{"formula": "Ga2AlBN4", "sg": "P3m1", "xc": "optB88-vdW", "remark": "doubtful", "conduction-band effective mass [mₑ]": 0.30}
{"formula": "titanium nitride (TiN)", "case": "uniaxial [110] strain of +0.5%", "xc": "GFN1-xTB (tight binding)", "cell volume per atom [Å3/atom]": 9.2, "lab value": "unstrained TiN (Fm-3m): volume = 9.49 Å³/atom (diffraction)"}
{"formula": "Al2 P1 Sb1", "sg": "P4̄m2, No. 115", "case": "in the unit cell of Al₂AsSb", "xc": "DFT-PBEsol", "C33 [GPa]": 84.86, "C44 [GPa]": 42.79}
{"formula": "Mn4 O8 Sr1", "sg": "R3̄m, No. 166", "xc": "SevenNet-l3i5 (machine-learned potential)", "C11 [GPa]": 122.6, "C12 [GPa]": 135.3, "C13 [GPa]": 37.92, "C33 [GPa]": 109.8, "C44 [GPa]": 15.96}